Calculated properties

Task: estimate the DFT-LDA result for Ta7MoSi4 (Imma, orthorhombic) (distant dopant pair) (remark: doubtful: it includes the strain energy of another functional's geometry).
Answer: energy change ΔE on forming the pair from isolated defects -0.015 eV

Q: What does SCAN+rVV10 give for In2GaP2Sb (I-4m2, tetragonal) (remark: doubtful: it includes the strain energy of another functional's geometry)?
A: The enthalpy of formation is -0.20 eV atom⁻¹.

As measured, ZrO2 (phase not stated) has an electron affinity of 2.5 eV.
Q: What does HSE06@PBE give for a monoclinic zirconia(001) slab (7.8 Å slab)?
A: The E_vac − E_CBM is 2.57 eV.

Task: estimate the r²SCAN+rVV10 result for LiSr4Fe3O12 (Im-3m, cubic) (remark: doubtful).
Answer: spin polarization ratio near the Fermi energy -24.77 %

Task: estimate the HSE03 result for vanadium dioxide (VO2) (I4/m, tetragonal).
Answer: net spin moment 0.33 Bohr magnetons per atom

Q: What does DFT-LDA give for a neutral platinum-site vacancy (V_Pt) (site 2 of 4) in Sc2TiPt9 (P4/mmm, tetragonal) (supercell size: 24 atoms, reference: pure elements) (remark: doubtful: it includes the strain energy of another functional's geometry)?
A: The E_f is 2.48 eV.

Task: estimate the GGA-PBEsol result for a K2AgAuTe2(11-20) slab (P-6m2, hexagonal) (9.4 Å slab).
Answer: E_vac − E_CBM 2.85 eV

Experimentally, ZnV2O4 (Fd-3m) has an ordered moment of 0.65 μB (for V, in the slightly tetragonal phase below 51 K, at 1.8 K, by neutron diffraction, on a powder).
Q: What does GAM give for ZnV2O4 (R3m)?
A: The max. atomic spin moment m_s is 1.989 μB.

Q: What does r2SCAN meta-GGA give for strontium metavanadate (SrV2O6) (C2/m, monoclinic)?
A: The lattice parameter along the a axis is 9.294 Å, the lattice parameter b is 3.635 Å and the c lattice constant is 7.396 Å.

Q: What does GGA-PBEsol give for Al2AsSb (I-42d)?
A: The calculated widest gap in the density of states around E_F is 1.164 eV and the calculated highest occupied to lowest unoccupied eigenvalue gap is 1.164 eV.

Task: estimate the optB88-vdW result for the (11-20) surface of WMoGe2 (P-6m2) (9.5 Å film).
Answer: DOS near E_F (about ±0.2 eV) 0.515 states/eV per atom

Q: What does HLE16 give for a neutral tantalum-site vacancy (V_Ta) in LiBa4Ta3O12 (Im-3m, cubic) (supercell of 40 atoms)?
A: The total spin magnetic moment of the cell is 4.998 μB and the max. atomic spin moment m_s is 1.006 μB.